Computed values

crystal, symmetry, system, functional, volume [Å³ per atom], experiment
L12 Pd3Ti, Pm-3m, -, PBEsol, 14, volume 13.94 Å³/atom (diffraction)
calcite-type ZnCO3, -, -, PBE, 10, volume 9.39 Å³/atom (diffraction)
rock-salt BaO, Fm-3m, -, PET-OMAD-S (machine-learned potential), 21, -
intermetallic WIr2Cu, No. 123, -, r2SCAN, 14, -
intermetallic TiTaW2, No. 35, -, rev-vdW-DF2, 16, -
fluorite-type GeO2, -, -, PBEsol, 9, GeO2 (P42/mnm): volume 9.23 Å³/atom (diffraction)
intermetallic VZn3, No. 221, at p = 4 GPa, PET-OMAD-S (machine-learned potential), 13, VZn3 (Pm-3m) at ambient pressure: volume 14.24 Å³/atom (diffraction)
hafnium platinum silicide HfPtSi, No. 216, under biaxial strain of -0.75% in the (111) plane, PBEsol, 18, unstrained HfPtSi (Pnma): volume 15.91 Å³/atom (diffraction)